{"compound": "BaMgAsBr", "space_group": "P4/nmm", "method": "PET-MAD-S 1.6 (machine-learned potential)", "lowest zone-centre optic mode frequency (negative when imaginary) [cm⁻¹]": 42.01}
{"compound": "AcAgOSe", "space_group": "P4/nmm", "system": "+0.5% biaxial strain in the (110) plane", "method": "DFT-r2SCAN", "lowest zone-centre optic mode frequency (negative when imaginary) [cm⁻¹]": 39.75, "mean high-frequency relative permittivity": 6.331, "long-wavelength index of refraction (isotropic average)": 2.516}
{"compound": "tetragonal NaBTiO4", "space_group": "No. 82", "method": "MACE-MPA-0 (machine-learned potential)", "remark": "without LO-TO splitting", "ω_max(Γ) [cm⁻¹]": 877}
{"compound": "trigonal PbSi2CGe2", "space_group": "No. 156", "method": "DFT-PBEsol", "lowest zone-centre optic mode frequency (negative when imaginary) [cm⁻¹]": 55.49}
{"compound": "Cu2ZrSTe2", "space_group": "C2/m", "method": "DFT-r2SCAN", "formation energy per atom [eV atom⁻¹]": -0.77}
{"compound": "tetragonal Al5P2As3", "space_group": "No. 119", "system": "P = 6 GPa", "method": "DD-r2SCANH", "calculated band gap [eV]": 2.28}
{"compound": "rhombohedral CrTi2N", "space_group": "No. 166", "method": "DFT-r2SCAN", "lowest zone-centre optic mode frequency (negative when imaginary) [cm⁻¹]": 108.3}
{"compound": "GaAlTe2", "space_group": "P-6m2", "method": "rVV10", "formation energy per atom [eV atom⁻¹]": -0.35}
{"compound": "rhombohedral Mg2SrP2O8", "space_group": "No. 148", "method": "DD-r2SCANH", "calculated band gap [eV]": 9.72}
{"compound": "rhombohedral GaAlBaB2O7", "space_group": "No. 146", "system": "uniaxial strain ∥ [11-20]: +1.2%", "method": "rMGGAC", "calculated band gap [eV]": 5.33}
{"compound": "Rb2AuH5", "space_group": "I4mm", "system": "+2.4% biaxial strain in the (001) plane", "method": "DFT-r2SCAN", "remark": "without LO-TO splitting", "ω_max(Γ) [cm⁻¹]": 2071}
{"compound": "HfZrSnS6", "space_group": "P312", "system": "on the lattice of HfZrSnSe6", "method": "r2SCAN+D3(BJ)", "average nearest-neighbour interatomic distance [Å]": 2.588, "average S-site bond length (3 nearest neighbors) [Å]": 2.597}
{"compound": "ferroelectric LiNbO3", "space_group": "R3c", "system": "-1% biaxial strain in the (0001) plane", "method": "DFT-PBEsol", "strain-induced change in total energy [meV/atom]": 1.469, "average in-plane stress (tensile positive) [GPa]": -2.284}
{"compound": "TiMo2Ga9", "space_group": "Fmmm", "method": "DFT-HSE06", "remark": "doubtful: the cell is unstable against strain in DFT", "bulk modulus [GPa]": 139}
{"compound": "BaLiCuSi", "space_group": "R3m", "method": "DFT-PBEsol", "direction-averaged ρλ [10⁻¹⁶ Ω m²]": 22.10, "basal-plane ρλ [10⁻¹⁶ Ω m²]": 18.12, "ρ0 × λ (∥ c) [10⁻¹⁶ Ω m²]": 39.41, "Poisson's ratio (Voigt–Reuss–Hill average)": 0.283, "isotropic aggregate VP [km/s]": 4.091, "polycrystalline transverse sound velocity [km/s]": 2.249}
{"compound": "hexagonal LuHAt2", "space_group": "No. 194", "method": "optB86b-vdW", "remark": "doubtful: it includes the strain energy of another functional's geometry", "formation energy per atom [eV atom⁻¹]": -1.09}
{"compound": "monoclinic Cd3MgS2Te2", "space_group": "No. 8", "method": "r2SCAN+D3(BJ)", "calculated minimum direct energy gap [eV]": 1.332}
{"compound": "rhombohedral HgPb3Te4", "space_group": "No. 160", "method": "DFT (LDA)", "orientationally averaged effective hole mass (harmonic average) [mₑ]": 0.436}
{"compound": "orthorhombic Co2LaAs2", "space_group": "No. 69", "method": "HSE12s", "net spin moment [μB per atom]": 0.80, "experiment": "Co2LaAs2 (I4/mmm): net moment 0.176 μB/atom (with 1.98 Co atoms per formula unit, at 10 K, from the magnetisation in a field, on a polycrystal)"}
{"compound": "orthorhombic ZnCd2MgTe4", "space_group": "No. 38", "method": "DFT-PBEsol", "lowest zone-centre optic mode frequency (negative when imaginary) [cm⁻¹]": 29.00}
{"compound": "monoclinic NbBaSbO6", "space_group": "No. 8", "method": "HISS", "calculated band gap [eV]": 5.59}
{"compound": "tetragonal Ag2Ca3Ge", "space_group": "No. 123", "method": "MACE-MPA-0 (machine-learned potential)", "second-order elastic constant C44 [GPa]": 25.27, "Poisson's ratio (Voigt–Reuss–Hill average)": 0.278, "isotropic aggregate VP [km/s]": 3.681, "polycrystalline transverse sound velocity [km/s]": 2.041, "elastic-constant Debye temperature TD [K]": 231.0}
{"compound": "wurtzite HgS", "space_group": "P63mc", "method": "TM", "remark": "doubtful: it includes the strain energy of another functional's geometry", "formation energy per atom [eV atom⁻¹]": -0.12, "experiment": "HgS (red, P3121): formation enthalpy -13.9 kcal/mol (298 K)"}
{"compound": "Hf10PbSi", "space_group": "C2/m", "method": "DFT (LDA)", "near-Fermi-level density of states (DOS, window half-width ≈ 0.4 eV) [states/eV per atom]": 0.999}